DFT results

r2SCAN+D3 gives rhombohedral AgTaO3 in R3c, rhombohedral a computed smallest direct band-gap energy Eg,dir of 2.38 eV.
DFT-HSE06 gives orthorhombic I in Cmce a computed smallest direct band-gap energy Eg,dir of 2.17 eV. Experimentally, it has a band gap of 1.3 eV.
HSEsol predicts that γ-CuBr has a computed smallest direct band-gap energy Eg,dir of 2.08 eV. As measured, CuBr (F-43m) has a band gap of 3.05 eV (zinc blende, 298 K).
r2SCAN0 predicts that Bi2Hg3S2Cl8 in C2/m (on the r2SCAN+rVV10 structure) has a computed smallest direct band-gap energy Eg,dir of 5.07 eV. Measurements on it find an optical gap of 3.26 eV (at an unstated temperature, by optical measurement).
r2SCANh gives Li2ZnGe in F-43m, cubic a computed smallest direct band-gap energy Eg,dir of 1.45 eV.
r2SCAN+rVV10 predicts that Cu3Mg(OH)6Cl2 in P-3m1 has a computed smallest direct band-gap energy Eg,dir of 1.54 eV.
revTPSS gives Ba2YInSe5 in Cmc21 a computed smallest direct band-gap energy Eg,dir of 1.27 eV. In the lab, it shows a band gap of 2.31 eV (powder, diffuse reflectance).
r2SCANh gives TbScO3 in Pnma, orthorhombic (remark: 4f levels left out) a computed smallest direct band-gap energy Eg,dir of 6.05 eV. Experiment gives TbScO3 (Pnma) an optical gap of 5.61 eV (extrapolated as a direct edge, at an unstated temperature, by spectroscopic ellipsometry, on a film).
DFT-HSE06 gives cubic perovskite TlMnCl3 in Pm-3m a computed smallest direct band-gap energy Eg,dir of 5.20 eV.
HSE06+D3 predicts that forsterite (Mg2SiO4) has a computed smallest direct band-gap energy Eg,dir of 6.91 eV. In the lab, it shows a band gap of 7.8 eV (forsterite).
DFT-HSE06 predicts that orthorhombic perovskite AgNbO3 in Pbcm, orthorhombic (on the r2SCAN structure) has a computed smallest direct band-gap energy Eg,dir of 3.21 eV. In the lab, it shows a band gap of 2.8 eV (polycrystal, UV-vis absorption).
G₀W₀@PBE predicts that scheelite-type BaWO4 (on the r2SCAN structure) has a computed smallest direct band-gap energy Eg,dir of 7.18 eV.
DFT-HSE06 predicts that wakefieldite (YVO4) (on the r2SCAN structure) has a computed smallest direct band-gap energy Eg,dir of 4.49 eV. Experiment gives it a band gap of 3.7 eV (host lattice of activated phosphor).
r2SCAN0 gives rock-salt YbS in Fm-3m, cubic a computed smallest direct band-gap energy Eg,dir of 2.00 eV.
r2SCAN0 gives WOF4 in P-1 a computed smallest direct band-gap energy Eg,dir of 7.60 eV.
CAM-B3LYP predicts that KY(TeO3)2 in Pnma (on the r2SCAN structure) has a computed smallest direct band-gap energy Eg,dir of 7.24 eV.
PBE0 predicts that scheelite-type SrMoO4 in I41/a has a computed smallest direct band-gap energy Eg,dir of 6.19 eV.
B3LYP predicts that Magnéli phase V5O9 has a computed smallest direct band-gap energy Eg,dir of 1.85 eV. Measurements on it find a band gap of 0.2 eV.
DFT-PBE gives CsCeCdSe3 in Cmcm, orthorhombic a computed smallest direct band-gap energy Eg,dir of 0.33 eV. In experiments on it, the band gap is 2.4 eV (orthorhombic).
vdW-DF3-opt2 gives TlAsSe2 in P2_1/c, monoclinic a computed smallest direct band-gap energy Eg,dir of 0.86 eV.
G₀W₀@r2SCAN predicts that cubic perovskite BaZrO3 (on the r2SCAN structure) has a computed smallest direct band-gap energy Eg,dir of 5.46 eV. When it is measured, the smallest direct gap is 4.89 eV (cubic perovskite, UV-visible transmittance).
AM05 predicts that rock-salt AgCl has a computed smallest direct band-gap energy Eg,dir of 3.05 eV. Measurements on AgCl (Fm-3m) find a smallest direct gap of 5.15 eV.
r2SCAN0 predicts that Na6Si3OS8 in P21/c has a computed smallest direct band-gap energy Eg,dir of 5.78 eV.
revPBE+D3 gives Re2O7 in P2_12_12_1, orthorhombic (remark: D3 may have made this false) a computed smallest direct band-gap energy Eg,dir of 2.90 eV.
DFT-HSE06 gives EuF3 in Pnma, orthorhombic a computed smallest direct band-gap energy Eg,dir of 4.95 eV.
DFT-HSE06 gives half-Heusler LaPdBi a computed smallest direct band-gap energy Eg,dir of 0.90 eV.
DFT-HSE06 predicts that Ba2YGaTe5 in Cmc2_1, orthorhombic (on the r2SCAN+rVV10 structure) has a computed smallest direct band-gap energy Eg,dir of 1.08 eV. When Ba2YGaTe5 (Cmc21) is measured, the band gap is 1.08 eV (powder, diffuse reflectance).
BLYP predicts that NaMgF3 in Pnma, orthorhombic has a computed smallest direct band-gap energy Eg,dir of 6.76 eV.
CAM-B3LYP predicts that SrAl2O4 in P2_1, monoclinic (on the r2SCAN structure) has a computed smallest direct band-gap energy Eg,dir of 9.22 eV. In experiments on it, the band gap is 6.5 eV.
HSEsol gives Na2MoO4 in Fd-3m a computed smallest direct band-gap energy Eg,dir of 6.21 eV. In the lab, it shows an optical gap of 4.57 eV (absorption edge from [F(R)hv]^2 plot, UV-Vis diffuse reflectance).
DD-RSH-CAM with spin-orbit coupling predicts that Na2ZnSn2S6 in Fdd2 (on the r2SCAN+rVV10 structure) has a computed smallest direct band-gap energy Eg,dir of 3.68 eV. In experiments on Na2ZnSn2S6 (Fdd2), the band gap is 2.71 eV (orthorhombic).
B3LYP predicts that Ce6Si4S17 in P-1, triclinic (on the r2SCAN structure) has a computed smallest direct band-gap energy Eg,dir of 3.82 eV. Measurements on it find a band gap of 2.56 eV (triclinic).